Calculated properties

Mg6AlGa (No. 123) / HSE06 / V/N 20.7 Å3/atom
Sn5GeSi3C (No. 8), -4.5% (001) biaxial strain, out-of-plane dimension fixed / PET-OMat-S (machine-learned potential) (remark: without LO-TO splitting) / highest Γ-point phonon frequency 564 cm^-1
CsMgAuSe2 (P2/c) / TASK / computed band-gap energy 3.65 eV
GeO2 (No. 61) / PBEsol / V/N 9.8 Å3/atom; vs experiment: GeO2 (P42/mnm): volume 9.21 Å³/atom (diffraction)